Computed values

Within DFT (PBE), LiAlO2 in P41212 is found to have a cell parameter a of 5.220 Å and a unit-cell edge length c of 6.298 Å. Experiment gives it a = 5.169, c = 6.268 Å.

Within DFT (PBEsol), orthorhombic ruthenium ditelluride is found to have a cell parameter a of 5.266 Å, a unit cell dimension b of 6.382 Å, a unit-cell edge length c of 4.016 Å, a ρ of 8.766 g/cm³, a mean NN distance of 2.611 Å and a smallest interatomic separation of 2.611 Å. Experiment gives it a = 5.292, b = 6.404, c = 4.012 Å (on the paper's own axes). Experiment gives RuTe2 (pyrite, Pa-3) a density of 9.066 g/cm³.

Within DFT (PBEsol), the point defect Ta_Ti (site 1 of 2) in tetragonal Pt₂Ti₂GeSi in P4̄m2 (12.5% Ta doping, -0.75% biaxial strain in the (001) plane) is found to have a cell parameter a of 4.124 Å, a unit-cell edge length c of 5.975 Å, an average bond length at the dopant site (4 nearest neighbors) of 2.528 Å and a ΔV_atom/V_atom of 0.578 %.

In2NP in P3m1 was studied in DFT (PBEsol), where its cell parameter a equals 3.818 Å, its unit-cell edge length c equals 6.378 Å, its ρ equals 5.663 g/cm³, its mean NN distance equals 2.266 Å and its smallest interatomic separation equals 2.164 Å.

The point defect Nb_Zr (site 2 of 2) in monoclinic SnZrSSe₃ in Cm (1/6 substitution) was studied in PBE+D3(BJ), where its cell parameter a equals 13.70 Å, its unit cell dimension b equals 3.729 Å, its unit-cell edge length c equals 13.06 Å, its average bond length at the dopant site (6 nearest neighbors) equals 2.573 Å and its ΔV_atom/V_atom equals -1.422 %.

A (100)-oriented slab of IrSi (iridium monosilicide) (film thickness ~8 Å) was studied in DFT (PBE), where its cell parameter a equals 3.272 Å, its unit cell dimension b equals 6.312 Å, its mean NN distance equals 2.389 Å and its thickness t measured between outermost atomic centres equals 7.292 Å.

The point defect Te_P in cubic In₂PAs in P2₁3 (dopant: Te, 25%) was studied in DFT (PBE), where its cell parameter a equals 7.564 Å, its average bond length at the dopant site (4 nearest neighbors) equals 2.978 Å and its ΔV_atom/V_atom equals 5.959 %.

Within r2SCAN meta-GGA, Y3InN4 in R-3m is found to have a cell parameter a of 3.443 Å and a unit-cell edge length c of 33.05 Å.